- Mg6ZnS7 in R-3m: MACE-MPA-0 (machine-learned potential) compression modulus 72 GPa
- Ge₂SbInS₅ in P3m1: rVV10 compression modulus 42 GPa
- Nb2RuCo in P4/mmm: PBEsol (remark: not the ground state) compression modulus 227 GPa
- cubic Laves phase SrPd2 in Fd-3m: PBEsol compression modulus 97 GPa
- rock-salt YAs in Fm-3m: rev-vdW-DF2 compression modulus 79 GPa
- Ag₃Sn in Pm-3m, with the lattice vectors of Pt₃Sn: PET-OMAD-S (machine-learned potential) compression modulus 184 GPa
- half-Heusler MgCuBi in F-43m: PBE compression modulus 57 GPa
- TiMoS3Se in P3m1: LDA compression modulus 58 GPa
- Te in Pm-3m: LDA compression modulus 62 GPa [experimental value: Te (P3121): bulk modulus = 23.3 GPa (298 K)]
- Pb₃S₂Se in P-3m1: SevenNet-0 (machine-learned potential) compression modulus 47 GPa
- Zr₃GeO₈ in P-43m: MACE-MPA-0 (machine-learned potential) compression modulus 230 GPa
- α-CaF₂: WC compression modulus 86 GPa [experimental value: bulk modulus = 86.3 GPa (fluorite, 298 K, adiabatic, from single-crystal constants)]
- TiAgSi₂ in P4/nmm: PET-OMAD-S (machine-learned potential) compression modulus 129 GPa
- ordered Y₃Al₀.₅Ga₀.₅C in Fm-3m: r2SCAN+rVV10 compression modulus 85 GPa
- PbTiO₂S in P4/mmm: vdW-DF-cx compression modulus 131 GPa
- PdAl in R-3m: r2SCAN compression modulus 157 GPa
- B2 RuGa in Pm-3m: LDA compression modulus 246 GPa
- LaIn₂Sn in P4/mmm, with the lattice vectors of LaSnPb₂: r2SCAN compression modulus 39 GPa
- GdYN₂ in P-6m2: PBEsol compression modulus 134 GPa
- ZrSiTe in P4/nmm: PBE (remark: doubtful: it relaxed to a cell whose proportions differ from the given one's by over 8%) compression modulus 42 GPa [experimental value: bulk modulus = 40.9 GPa (single crystal, high-pressure single-crystal X-ray diffraction)]
- rock-salt GaAs in Fm-3m: PBE compression modulus 67 GPa [experimental value: GaAs (cubic, F-43m): bulk modulus = 75 GPa]
- zinc-blende SnC: RPBE compression modulus 109 GPa
- ordered CdS₀.₂₅Se₀.₅Te₀.₂₅ in P3m1: PET-OMat-S (machine-learned potential) compression modulus 43 GPa
- ordered Ga₀.₅Al₀.₅NO₄ in C2: SevenNet-0 (machine-learned potential) compression modulus 37 GPa